DFT (PBE) predicts that HfZn2SiO6 (R3) has an average volume per atom of 10.6 Å3/atom.

As measured, CdTe (F-43m) has a volume of 34.01 Å³/atom (diffraction). r2SCAN meta-GGA gives B1 cadmium telluride an average volume per atom of 27.9 Å3/atom.

DFT (PBE) predicts that PbSn4S5 (I4/mmm) has an average volume per atom of 25.7 Å3/atom.

DFT (PBE) predicts that AgIn2Sr (P4/mmm) ([100] axis strained uniaxially by -1.5%) has an average volume per atom of 26.6 Å3/atom.

When Ca2Ge (P63mc) is measured, the volume is 31.39 Å³/atom (diffraction). DFT (PBEsol) predicts that antifluorite dicalcium germanide has an average volume per atom of 30.0 Å3/atom.

PET-OMAD-S (machine-learned potential) gives GaAlAsBi (Pmm2) ([001] axis strained uniaxially by -1%) an average volume per atom of 27.0 Å3/atom.

In the lab, GeTe (Fm-3m) shows a volume of 27.16 Å³/atom (diffraction). DFT (PBE) gives cubic germanium telluride (Fm-3m) an average volume per atom of 27.2 Å3/atom.

DFT (PBE) predicts that Pd2PtVSi4 (Pm) has an average volume per atom of 14.8 Å3/atom.

DFT (PBEsol) gives Hg3Se2Te (P3m1) an average volume per atom of 30.8 Å3/atom.

PBE+U gives Cr3NaRb2F12 (R-3m) an average volume per atom of 16.5 Å3/atom.

DFT (PBEsol) predicts that In6As5N (P31m) (+1.2% isotropic strain within the (0001) plane) has an average volume per atom of 26.0 Å3/atom.

DFT (PBE) predicts that Al4HfZrC5 (R3m) (-3% biaxial strain in the (11-20) plane) has an average volume per atom of 11.5 Å3/atom.

DFT (PBEsol) predicts that Ga3N2Sb (P3m1) has an average volume per atom of 16.1 Å3/atom.

PET-MAD-S 1.6 (machine-learned potential) gives Ti2N2S (Cmc21) (at 2 GPa) an average volume per atom of 17.6 Å3/atom.

DFT (PBE) predicts that GeSiO4 (C2) (+1% isotropic strain within the (010) plane) has an average volume per atom of 16.5 Å3/atom.

PET-OMat-S (machine-learned potential) predicts that Ni2PdFe (P4/mmm) has an average volume per atom of 12.3 Å3/atom.

In the lab, GaZr (I41/amd) shows a volume of 19.20 Å³/atom (diffraction). PET-MAD-S 1.6 (machine-learned potential) predicts that GaZr (Pnma) has an average volume per atom of 19.4 Å3/atom.

PET-OMat-S (machine-learned potential) gives RhCo9 (Amm2) an average volume per atom of 11.2 Å3/atom.

DFT (PBEsol) predicts that Zr3Co3Ge2Si (P-6) has an average volume per atom of 14.8 Å3/atom.

In the lab, PtS (P42/mmc) shows a volume of 18.36 Å³/atom (diffraction). DFT (PBE) predicts that tetragonal platinum(II) sulfide has an average volume per atom of 19.0 Å3/atom.

PET-OMat-S (machine-learned potential) predicts that W2Mo2Ru3Rh (Pm) (-3.6% uniaxial strain along [100]) has an average volume per atom of 14.8 Å3/atom.

PET-MAD-S 1.6 (machine-learned potential) gives Nb3TaSi3Ge (Pm) ([001] axis strained uniaxially by +1.2%) (remark: doubtful: it relaxed to a cell whose proportions differ from the given one's by over 8%) an average volume per atom of 16.4 Å3/atom.

SevenNet-l3i5+D3(BJ) (machine-learned potential) predicts that Se5Te (C2) (-1.5% isotropic strain within the (010) plane) has an average volume per atom of 26.1 Å3/atom.

DFT-LDA predicts that AlNi2Ti (Fm-3m) has an average volume per atom of 12.0 Å3/atom.